Y2ScNi2Bi5 (P3m1) by r2SCAN+rVV10 → calculated density 8.92 g/cm³, energy relative to the most stable decomposition products 34 meV atom⁻¹, cohesive energy per atom 4.18 eV atom⁻¹, electronic DOS g(E$_F$) 0.19 per eV per atom
tetragonal GeO$_6$V$_2$ (P4$_2$/mnm, #136) by r²SCAN → mean atomic volume 9.6 Å3/atom
tetragonal CaN$_6$Ni$_2$Y$_5$ (P4mm, #99), (1 0 0) facet by GGA-PBEsol → surface energy γ 1.07 J m-2
orthorhombic Lu$_2$MoO$_5$ (Cmcm, #63) by r²SCAN → formation energy -3.02 eV atom⁻¹
triclinic K$_8$O$_9$Pb$_2$ (P1, #1), (1 1 0) facet by r²SCAN → surface energy γ 0.37 J m-2
orthorhombic ClPSi$_3$ (Pmn2$_1$, #31) by vdW-DF-cx → net magnetic moment μ 0.00 μB per atom
NiPtF6 (Fm-3m) by r²SCAN → mean atomic volume 14.9 Å3/atom; vs measured: NiPtF6 (R-3): volume = 12.00 Å³/atom (diffraction)
MgB7 (Imma) by diffusion Monte Carlo on cohesion (with LDA's fixed nodes) → diffusion Monte Carlo cohesive energy 5.60 eV atom⁻¹
La2Cu2O5 (Cc) by r2SCAN+U → net magnetic moment μ 0.00 μB per atom
trigonal AlB$_3$Mo$_2$O$_9$ (P321, #150) by r2SCAN+DMFT at 600 K, paramagnetic → maximum instantaneous local moment along a single axis (DMFT) 3.00 Bohr magnetons, largest long-lived local moment along one axis in paramagnetic DMFT 2.86 Bohr magnetons, calculated energy gap of the paramagnetic state from dynamical mean-field theory 2.3 eV
Al2Ti3O5 (P-1) by r2SCAN+U → calculated band gap 0.09 eV
monoclinic Ni$_4$O$_5$Zn (C2/m, #12) by r2SCAN+U → calculated density 6.81 g/cm³